At the DFT-PBEsol level, tetragonal NiO (space group P42/mmc) (+2% axial strain along [100] at fixed cross-section) (remark: without LO-TO splitting) shows a highest optical phonon frequency at Γ of 660 cm^-1. As measured, unstrained NiO (R-3m) has a highest zone-centre phonon of 398.6 cm⁻¹ (295 K, infrared reflectivity).
According to MACE-MPA-0 (machine-learned potential), LiInO2 (space group P63/mmc) (remark: without LO-TO splitting) has a highest optical phonon frequency at Γ of 835 cm^-1.